{"formula": "Mg6ZnGa", "sg": "I4/mmm", "case": "Tl substituting for Ga, 1 in 5", "xc": "rVV10", "remark": "doubtful: it includes the strain energy of another functional's geometry", "substitution energy [eV]": 0.5}
{"formula": "Sr5Ag2In", "sg": "Fmmm", "case": "neutral In on the Ag site (site 2 of 2), calculated in a cell of 32 atoms", "xc": "DFT (PBEsol)", "remark": "doubtful: a label or description may not fit the structure that was computed", "density of states within about 0.4 eV of the Fermi level [states/eV per atom]": 0.839}
{"formula": "Ag2SnSe3", "sg": "Fdd2", "case": "(010) surface, film 19.2 angstroms in thickness", "xc": "HSE06 hybrid DFT", "electron affinity [eV]": 4.9}
{"formula": "RbUCuS3", "sg": "Cmcm", "case": "P substitutional on S (5-fold site), substituted fraction x = 1/18", "xc": "DFT (PBEsol)", "lattice constant a [Å]": 3.898, "lattice constant b [Å]": 14.50, "lattice constant c [Å]": 10.10, "mean distance from the doped site to its nearest neighbour [Å]": 2.285, "change in volume per atom [%]": 0.124}
{"formula": "ordered Sr0.8Ca0.2O", "sg": "I4/m", "case": "(110) surface, film 22.6 angstroms in thickness", "xc": "HISS", "computed smallest direct gap [eV]": 3.896}
{"formula": "TaB2", "sg": "P-3m1", "case": "Lu substituting for Ta, 1 in 18", "xc": "r2SCAN meta-GGA", "density of states within about 0.4 eV of the Fermi level [states/eV per atom]": 0.294}
{"formula": "Ag2CdSiS4", "sg": "Pmn21", "case": "Sb substituting for Si, 1 in 4", "xc": "EV93", "computed widest gap near the Fermi level [eV]": 0.997, "computed gap between filled and empty levels [eV]": 0.206, "expt.": "undoped Ag2CdSiS4 (Pmn21): band gap = 2.56 eV (powder, diffuse reflectance)"}
{"formula": "Ti3Cu3O", "sg": "Fd-3m", "case": "Cd substitutional on Ti, substituted fraction x = 1/12", "xc": "r2SCAN meta-GGA", "density of states within about 0.4 eV of the Fermi level [states/eV per atom]": 0.792}
{"formula": "SrNiH6", "sg": "R-3m", "case": "(11-20) surface, film 11.6 angstroms in thickness", "xc": "r2SCAN+rVV10", "electron affinity [eV]": 3.6}
{"formula": "Co4Pt", "sg": "I4/m", "case": "(110) surface, film 4.0 angstroms in thickness", "xc": "r2SCAN meta-GGA", "density of states within about 0.2 eV of the Fermi level [states/eV per atom]": 0.745, "spin polarisation near the Fermi level [%]": -71.11, "largest spin moment on one atom [μB]": 2.139}
{"formula": "LiPoO2Br", "sg": "P21/m", "case": "(001) surface, film 21.5 angstroms in thickness", "xc": "DFT (PBEsol)", "electron affinity [eV]": 4.0}
{"formula": "La2Pd3TiSn4", "sg": "C222", "xc": "r2SCAN meta-GGA", "density of states within about 0.4 eV of the Fermi level [states/eV per atom]": 0.499}
{"formula": "Ni2AuInSb", "sg": "P3m1", "case": "(11-20) surface, 4.2 Å film", "xc": "r2SCAN+rVV10", "remark": "doubtful", "density of states within about 0.2 eV of the Fermi level [states/eV per atom]": 0.780}
{"formula": "BaCuZn2", "sg": "R-3m", "case": "(11-20) surface, film 6.4 angstroms in thickness", "xc": "SOGGA", "work function [eV]": 2.8}
{"formula": "HfZrIrCo", "sg": "F-43m", "xc": "HSE06 hybrid DFT", "remark": "not the ground state", "density of states within about 0.4 eV of the Fermi level [states/eV per atom]": 0.346, "spin polarisation near the Fermi level [%]": 50.70, "largest spin moment on one atom [μB]": 1.897}
{"formula": "NiAgSe3", "case": "(010)-oriented film, around 12 Å in thickness, indices relative to the ordered structure's axes, outermost Se exchanged for S", "xc": "DFT (PBEsol)", "density of states within about 0.2 eV of the Fermi level [states/eV per atom]": 0.651, "spin polarisation near the Fermi level [%]": 0.28, "largest spin moment on one atom [μB]": 0.182}
{"formula": "IrCo3Ni2", "sg": "P3m1", "case": "(11-20) surface, film 6.4 angstroms in thickness", "xc": "DFT (PBEsol)", "density of states within about 0.2 eV of the Fermi level [states/eV per atom]": 1.425, "spin polarisation near the Fermi level [%]": -50.93, "largest spin moment on one atom [μB]": 1.937}
{"formula": "RhNi3", "sg": "I4/mmm", "xc": "optB86b-vdW", "remark": "doubtful: it includes the strain energy of another functional's geometry", "formation energy [eV per atom]": 0.0}
{"formula": "Hf6CoPd2", "sg": "Amm2", "xc": "DFT (PBEsol)", "volume [Å³ per atom]": 19}
{"formula": "In3Zn2Ga10P15", "sg": "P1", "case": "dopants on mutually distant sites", "xc": "HSE06 hybrid DFT", "computed widest gap near the Fermi level [eV]": 2.167, "computed gap between filled and empty levels [eV]": 0.000}
{"formula": "Nb4CoRu3Al2", "sg": "C2", "xc": "HSE06 hybrid DFT", "remark": "doubtful: the cell and its end members may not have kept one structure", "energy of mixing from Nb2Co2Al and Nb2Ru2Al in the Immm structure [meV/atom]": 2.195}
{"formula": "ordered NiSi0.5Ge0.5", "sg": "P21", "xc": "r2SCAN meta-GGA", "density of states within about 0.4 eV of the Fermi level [states/eV per atom]": 0.383, "energy of mixing from NiSi and NiGe in the P213 structure [meV/atom]": 24.33}
{"formula": "strontium orthovanadate", "sg": "R-3m", "case": "Sc substitutional on Sr (6-fold site), substituted fraction x = 1/12", "xc": "DFT (PBEsol)", "substitution energy [eV]": 1.7}
{"formula": "Rb3Li3ZnCd2S6", "sg": "F222", "xc": "PBEsol+D3", "hole mass (harmonic mean over directions) [m_e]": 0.917}